Simulation summary

Experimentally, TiO2 (anatase, I41/amd) has an electron mass of 1 m_e (approximate). PW91 predicts that cubic titania in Fm-3m, No. 225 has a conduction-band effective mass of 0.77 m_e.
PET-OMAD-S (machine-learned potential) gives ScPb2NbO6 in Amm2, No. 38 (under biaxial strain of -1% in the (001) plane) a strain energy of 2.030 meV per atom and an avg. in-plane stress (+ = tension) of -2.412 GPa.
As measured, unstrained WS2 (2H, P63/mmc) has a band gap of 1.35 eV (single crystal, 300 K, indirect, optical absorption). GW (G₀W₀@PBE) predicts that tungsten disulphide in P6_3/mmc, No. 194 (under biaxial strain of -1% in the (0001) plane) has a computed Eg of 1.28 eV.
PET-OMat-S (machine-learned potential) predicts that InAl2Sb2As in P3m1, No. 156 (6 GPa) has a V/N of 27.2 A^3/atom.
PET-OMat-S (machine-learned potential) predicts that FeHf2NbO8 in Cmm2 (remark: without LO-TO splitting) has a top zone-centre optical mode of 783 cm⁻¹.
MACE-MPA-0 (machine-learned potential) predicts that CdHgPBr in Pmm2, No. 25 (uniaxial strain ∥ [010]: +1%) (remark: without LO-TO splitting) has a top zone-centre optical mode of 353 cm⁻¹.
PBE+D3(BJ) predicts that FePSe3 in R-3, No. 148 (-1.5% (0001) biaxial strain, out-of-plane dimension fixed) (remark: doubtful) has an average nearest-neighbor distance of 2.289 Å, a shortest Fe–neighbor distance in the first coordination shell of 2.366 Å and a d_max from Fe to its first coordination shell of 2.384 Å.
As measured, ZrTe2 (P-3m1) has a density of 6.38 g/cm³. PBE+D3(BJ) gives zirconium ditelluride in Pa-3, No. 205 a density ρ of 6.521 g/cm³, an average nearest-neighbor distance of 2.902 Å, a unit-cell edge length a of 7.066 Å and a d_min(Zr–any atom) of 2.902 Å.
Experimentally, Ca3Mn2O7 (Cmcm) has a volume of 11.21 Å³/atom (diffraction). DFT-PBE gives Ca3Mn2O7 in Cmcm, No. 63 a V/N of 11.4 A^3/atom.
DFT-PBE predicts that a freestanding sheet of SnNb2Se6 (using the SnNb2S6 cell parameters) has an E_vac − EF of 4.86 eV.
hybrid DFT (HSE06) predicts that ordered InP0.5As0.5 in P-4m2, No. 115 has a computed Eg of 0.63 eV.
PBE+D3(BJ) predicts that ZrP5 in Cmcm, No. 63 has a density ρ of 4.202 g/cm³, an average nearest-neighbor distance of 2.335 Å, a unit-cell edge length a of 3.648 Å, a cell length b of 9.531 Å, a unit-cell edge length c of 11.19 Å and a mean radius of the first coordination shell around the phosphorus site of 2.523 Å.